First-principles data

niobium iron antimonide (NbFeSb) [F-43m, #216] by RPBE => unit cell dimension a 5.994 angstrom [experiment: a = 5.953 Å (polycrystal, X-ray diffraction)]